{"formula": "ZrCrPt₆", "sg": "P4/mmm, tetragonal", "xc": "SevenNet-l3i5 (machine-learned potential)", "volume [Å³/atom]": 15.9}
{"formula": "Y₄SnSbS₂", "sg": "P2/m, monoclinic", "xc": "HSE06", "volume [Å³/atom]": 25.4}
{"formula": "Sr₂CoPt₃Si₄", "sg": "P4̄m2, tetragonal", "xc": "r²SCAN", "volume [Å³/atom]": 17.9}
{"formula": "Sn₃As₄", "sg": "P4̄3m, cubic", "case": "P = 1 GPa", "xc": "PBEsol+D3", "volume [Å³/atom]": 25.9}
{"formula": "Ru", "case": "+1.6% (0001) biaxial strain", "experimental value": "unstrained Ru (P63/mmc): volume = 13.57 Å³/atom (diffraction)", "xc": "LDA", "volume [Å³/atom]": 13.3}
{"formula": "fcc Ti", "experimental value": "Ti (P63/mmc): volume = 17.66 Å³/atom (diffraction)", "xc": "GFN1-xTB (tight binding)", "volume [Å³/atom]": 18.3}
{"formula": "CrRuFe₂", "sg": "P4/mmm, tetragonal", "case": "+2.4% strain applied along the [110] axis", "xc": "BEEF-vdW", "remark": "doubtful", "volume [Å³/atom]": 12.6}
{"formula": "Hf₃C₂Sb", "sg": "P6₃/mmc, hexagonal", "case": "-1.5% (0001) biaxial strain", "xc": "PBEsol", "volume [Å³/atom]": 15.0}
{"formula": "Ti₂S₃Te", "sg": "P3m1, trigonal", "case": "P = 6 GPa", "xc": "r2SCAN+rVV10", "volume [Å³/atom]": 18.9}
{"formula": "C₆H₁₂N₂O₈", "sg": "P1̄, triclinic", "experimental value": "volume = 8.99 Å³/atom (120 K, diffraction)", "xc": "HSE06+D3", "volume [Å³/atom]": 8.8}
{"formula": "87R-SiC", "sg": "R3m", "case": "-2.4% biaxial strain in the (11-20) plane", "experimental value": "unstrained SiC (R3m): volume = 10.36 Å³/atom (diffraction)", "xc": "r²SCAN", "volume [Å³/atom]": 9.9}
{"formula": "Co₄Ga", "sg": "I4/m, tetragonal", "case": "-2.4% (001) biaxial strain", "xc": "LDA", "volume [Å³/atom]": 10.2}
{"formula": "scheelite-type BaWO₄", "sg": "I4₁/a, tetragonal", "xc": "r²SCAN", "volume [Å³/atom]": 16.9}
{"formula": "monoclinic ZnWO₄", "case": "+2% (010) biaxial strain", "experimental value": "unstrained ZnWO4 (P2/c): volume = 11.07 Å³/atom (293 K, diffraction)", "xc": "HSE06", "volume [Å³/atom]": 11.3}
{"formula": "rutile MgF₂", "sg": "P4₂/mnm, tetragonal", "case": "-2% (001) biaxial strain", "experimental value": "unstrained MgF2 (P42/mnm): volume = 10.88 Å³/atom (diffraction)", "xc": "r²SCAN", "volume [Å³/atom]": 10.4}
{"formula": "GeC", "sg": "P3m1, trigonal", "xc": "PBEsol", "volume [Å³/atom]": 12.4}
{"formula": "Ti₇AlN₂", "sg": "Fm3̄m, cubic", "xc": "MACE-MPA-0 (machine-learned potential)", "volume [Å³/atom]": 14.2}
{"formula": "WC-type TaC", "sg": "P-6m2", "experimental value": "TaC (Fm-3m): volume = 11.04 Å³/atom (diffraction)", "xc": "TPSS", "volume [Å³/atom]": 11.6}
{"formula": "Ti₂Ge", "sg": "I4/mcm, tetragonal", "xc": "MS-B86bl", "volume [Å³/atom]": 16.3}
{"formula": "Nb₂Pt₃", "sg": "Immm, orthorhombic", "xc": "r²SCAN", "volume [Å³/atom]": 16.1}
{"formula": "Ag5Sn2", "sg": "P-1", "case": "-1.6% biaxial strain in the (010) plane", "xc": "PBEsol", "volume [Å³/atom]": 18.6}
{"formula": "tetragonal YNbO₄", "sg": "I4₁/a, tetragonal", "case": "+2% (001) biaxial strain", "experimental value": "unstrained YNbO4 (C2/c): volume = 12.22 Å³/atom (diffraction)", "xc": "PET-MAD-S 1.6 (machine-learned potential)", "volume [Å³/atom]": 12.8}
{"formula": "Sr2Cu3O5", "sg": "Immm", "xc": "PBEsol", "volume [Å³/atom]": 12.2}
{"formula": "Al₃SbAs₂", "sg": "P3̄m1, trigonal", "case": "P3m1 configuration, 33% heteroatomic pairs", "xc": "SevenNet-0 (machine-learned potential)", "volume [Å³/atom]": 20.3}
{"formula": "Pd₆NiBi", "sg": "P4/mmm, tetragonal", "case": "+2% strain applied along the [001] axis", "xc": "r²SCAN", "remark": "doubtful", "volume [Å³/atom]": 15.7}
{"formula": "Mg₃Zn₃S₅Se", "sg": "P1, triclinic", "case": "-1.2% strain applied along the [100] axis", "xc": "HSE06", "volume [Å³/atom]": 21.7}
{"formula": "WV₂CrN₄", "sg": "Cmmm, orthorhombic", "xc": "PBEsol", "volume [Å³/atom]": 8.9}
{"formula": "LiLa2FeO6", "sg": "R-3", "case": "-1.5% uniaxial strain along [0001]", "xc": "SevenNet-0 (machine-learned potential)", "remark": "not the ground state", "volume [Å³/atom]": 11.6}
{"formula": "C2ZnN2", "sg": "I-42d", "case": "at 4 GPa", "xc": "HSE06+D3", "volume [Å³/atom]": 15.0}
{"formula": "Al₂Se₃", "sg": "Pna2₁, orthorhombic", "case": "P = 1.5 GPa", "experimental value": "Al2Se3 (Cc) at ambient pressure: volume = 24.63 Å³/atom (diffraction)", "xc": "r²SCAN", "volume [Å³/atom]": 21.2}
{"formula": "PbLaAgSe₃", "sg": "P2₁/m, monoclinic", "xc": "PBEsol", "volume [Å³/atom]": 27.1}
{"formula": "C₁₃H₁₀N₄O₅", "sg": "C2, monoclinic", "case": "+1.5% (010) biaxial strain", "experimental value": "unstrained C13H10N4O5 (C2): volume = 9.89 Å³/atom (120 K, diffraction)", "xc": "rVV10", "volume [Å³/atom]": 9.8}